Calculated properties

* HfTiGe2Si2 (F222), +2.4% biaxial strain in the (001) plane, other dimensions held: DFT-PBE average nearest-neighbor distance 2.671 Å, shortest Hf–X distance (X in the first shell) 2.692 Å, maximum distance from Hf to its first-shell neighbors 2.966 Å
* Co-Fe-Ni compound Co₆FeNi₇ (P4/mmm, No. 123): MEAM (force field) (remark: without LO-TO splitting) highest optical phonon frequency at Γ 300 cm-1
* wurtzite CuCl (P6₃mc, No. 186), (0001) in-plane biaxial strain of +1%: PW91 total energy per atom referenced to zero strain 0.733 meV atom⁻¹, mean in-plane normal stress in the tension-positive convention 0.594 GPa
* Al₃B₅N₄As₄ (Cm, No. 8): PET-MAD-S 1.6 (machine-learned potential) Voigt–Reuss–Hill shear modulus 34.68 GPa, polycrystalline Young's modulus (Hill) 89.94 GPa
* In-Ga-Sn compound In₁₀GaSn (C2, No. 5), (001) plane strained biaxially by +2.4%, remaining dimensions unchanged: DFT-PBE density of states within about 0.4 eV of the Fermi energy 0.493 states/eV per atom, mean in-plane normal stress in the tension-positive convention 1.644 GPa
* NiCr2O4 (Imma): revPBE calculated band gap E_g 0.0 eV; vs observed: NiCr2O4 (spinel, Fd-3m): optical gap = 1.8 eV (ceramic, 298 K, UV-Vis absorption)
* platinum nickel silicide PtNiSi₂ (Pmc2₁, No. 26), uniaxial strain ∥ [010]: +2%: MACE-MPA-0 (machine-learned potential) total energy per atom referenced to zero strain 2.341 meV atom⁻¹, stress along the uniaxial loading direction (positive for tension) 2.729 GPa
* tantalum vanadium oxide Ta₃VO₁₀ (Pm, No. 6), pressurized to 8 GPa: DFT-PBEsol volume 11 A^3/atom
* Pt-Ni compound PtNi (Pmmn, No. 59): DFT-PBEsol E_form 0.0 eV per atom; vs observed: PtNi (P4/mmm): formation enthalpy = -19 kJ/mol (298 K, calorimetry)
* Cd₅STe₄ (R3m, No. 160): DFT-PBE E_form -0.5 eV per atom
* BiFeO3 (R3c): DFT-PBEsol magnetic moment 0.5 μ_B/atom; vs observed: BiFeO3 (perovskite): saturation moment per atom = 0.01 μB (in a saturating field, 5 K, weak ferromagnetism of canted antiferromagnet, epitaxial film, SQUID magnetometry)
* La-Pd-Ga compound LaPdGa₆ (P4/mmm, No. 123): DFT-PBE E_form -0.5 eV per atom
* lead hafnium titanium oxide Pb₂HfTiO₆ (P4mm, No. 99), (100) in-plane biaxial strain of -0.75%: AM05 average electron effective mass 0.50 mₑ
* Fe-Pt-Pd compound Fe₂Pt₃Pd₃ (P4mm, No. 99), (001) in-plane biaxial strain of -1.5%: PET-OMat-S (machine-learned potential) volume 15 A^3/atom
* LiAgGeS₃ (P2₁, No. 4): PBE+D3(BJ) volume 21 A^3/atom
* Co-Rh-Al compound Co₄Rh₃Al₇ (P3m1, No. 156): DFT-PBE magnetic moment 0.3 μ_B/atom
* In3GaP2As2 (Cm), -2% biaxial strain in the (001) plane: rev-vdW-DF2 calculated band gap E_g 0.0 eV
* BaNi2As2 (C2/m), +1.6% biaxial strain in the (001) plane, other dimensions held: PBE+SOC density of states within about 0.2 eV of the Fermi energy 0.696 states/eV per atom
* YPbPTe (P4/mmm): DFT (r2SCAN) calculated lowest direct bandgap 0.848 eV
* Al2PAs (P3m1): DFT-PBE C33 154.5 GPa, C44 34.47 GPa, Poisson's ratio from the Hill-averaged bulk and shear moduli 0.263, H_V (empirical estimate) 6.336 GPa, longitudinal acoustic velocity (polycrystalline average) 6.601 km s⁻¹, polycrystalline shear wave velocity 3.743 km s⁻¹
* cadmium zinc selenide Cd₃ZnSe₄ (Cm, No. 8): MACE-MPA-0 (machine-learned potential) min. optical phonon freq. at Γ (imag. as negative) 34.09 cm-1
* BiSb3Te6, sheet: DFT-PBE electron affinity (EA) 4.4 eV
* HfNbC2 (P4/mmm), +0.8% biaxial strain in the (100) plane: DFT-PBE density of states within about 0.2 eV of the Fermi energy 0.309 states/eV per atom, ⟨v_F⟩ 6.913 10⁵ m/s, total energy per atom referenced to zero strain 2.719 meV atom⁻¹, mean in-plane normal stress in the tension-positive convention 4.628 GPa
* Sn₃Si₅Ge₈ (Cm, No. 8), Cm-ordered, unlike-pair fraction 50%: DFT-PBE E_form 0.1 eV per atom
* ZrHf3Si4 (Pm), on the lattice of ZrTi3Si4: DFT-PBEsol density of states within about 0.2 eV of the Fermi energy 0.217 states/eV per atom
* cubic InN, uniaxial strain ∥ [111]: +2%: DFT-PBEsol (remark: without LO-TO splitting) highest optical phonon frequency at Γ 445 cm-1; vs observed: InN (F-43m): highest zone-centre phonon = 457 cm⁻¹ (film, Raman scattering)
* Mo-Mn-Al compound MoMnAl (I4mm, No. 107): DFT-PBE calculated band gap E_g 0.0 eV
* Sr2CrOF6 (Cc): DFT (r2SCAN) magnetic moment 0.2 μ_B/atom
* Mn-Fe-Ni compound MnFeNi (I4mm, No. 107): MEAM (force field) volume 12 A^3/atom
* MnFe3 (P4/mmm): DFT (r2SCAN) magnetic moment 2.9 μ_B/atom
* indium aluminum arsenide InAlAs₂ (Amm2, No. 38), in the unit cell of InAlSb₂: TPSS density of states within about 0.2 eV of the Fermi energy 0.453 states/eV per atom, ⟨v_F⟩ 5.825 10⁵ m/s
* Mn-Pt-Zn compound Mn₃PtZn₄ (Cmmm, No. 65): DFT (LDA) density of states within about 0.2 eV of the Fermi energy 0.687 states/eV per atom, spin polarisation in the vicinity of the Fermi level -42.74 %, maximum site-projected spin moment 2.884 μB